Calculated properties

Compound, Symmetry, System, expt., Theory, Remark, Result
α-quartz silica, -, -, volume = 12.57 Å³/atom (diffraction), non-SCC DFTB (tight binding), -, cell volume per atom 12 Å^3/atom
TlNaBa2I6, "P4/mmm, #123", lattice parameters set to TlNaPb2I6 values, -, HSE06@PBE, -, calculated direct band gap 2.167 eV
ordered Hf0.5Ti0.5O2, "I-4m2, #119", -, "Hf0.5Ti0.5O2 (orthorhombic, Pbcn): optical gap = 3.42 eV (film, annealed, indirect allowed transition, XPS Hf:Ti 0.38:0.62, optical absorption)", WC, -, calculated band gap E_g 2.3 eV
Rb2Sn2O3, R-3m, on the lattice of K2Sn2O3, -, DFT-PBE, -, conduction-band effective mass 0.27 mₑ
lead zirconate (PbZrO3), "P4mm, #99", "(001) in-plane biaxial strain of +2%, no out-of-plane cell relaxation", -, DFT-PBEsol, -, lowest zone-center optical phonon frequency (negative if imaginary) -65.43 cm⁻¹
PtPd3Si4, "Pm, #6", (010)-plane biaxial strain: +2.4%, -, DFT (r2SCAN), -, density of states N(E) averaged over approximately E_F ± 0.2 eV 0.266 states/eV per atom; E_strain 9.934 meV per atom; avg. in-plane stress (+ = tension) 3.986 GPa
TaVO4, "P21/c, #14", -, -, PET-OMat-S (machine-learned potential), without LO-TO splitting, maximum zone-center phonon frequency (no LO-TO splitting) 840 cm⁻¹
Sr6VMn3O14, "Amm2, #38", -, -, PBE+U, -, ΔH_f -2.7 eV/atom
NbPdSi2, "Pmma, #51", -, -, PET-OMat-S (machine-learned potential), -, lowest zone-center optical phonon frequency (negative if imaginary) 74.96 cm⁻¹
CoAuInBi, "Pmn21, #31", -, -, DFT-PBEsol, -, cell volume per atom 20 Å^3/atom
ordered MnTe0.75Se0.25, "R-3m, #166", -, -, MACE-MPA-0 (machine-learned potential), -, bulk elastic modulus 45 GPa
InGa2N3, P63mc, -, -, DFT-PBEsol, -, lattice parameter a 3.293 Å; c lattice constant 16.22 Å; theoretical density 6.459 g/cm3; average distance from each atom to its closest neighbor 1.970 Å
WMoO6, P4mm, -, -, rSCAN, -, calculated direct band gap 0.483 eV
VMn2Rh3Ge3, Ima2, -, -, DFT-PBE, -, net magnetic moment μ 1.0 μB per atom
Al4Sb3Bi, P-4m2, on the lattice of Ga4Sb3Bi, -, SevenNet-0+D3(BJ) (machine-learned potential), -, G_VRH 16.33 GPa; Young's modulus E in the Hill approximation 44.63 GPa; elastic constant C11 79.07 GPa; elastic constant C12 40.06 GPa; elastic constant C13 47.50 GPa; elastic constant C33 72.50 GPa
brookite (titanium dioxide), -, uniaxially strained by -3% along [001], "unstrained TiO2 (anatase, I41/amd): electron mass = 1 m_e (smallest effective mass, slightly oxygen-deficient)", DFT-PBE, doubtful, conduction-band effective mass 1.73 mₑ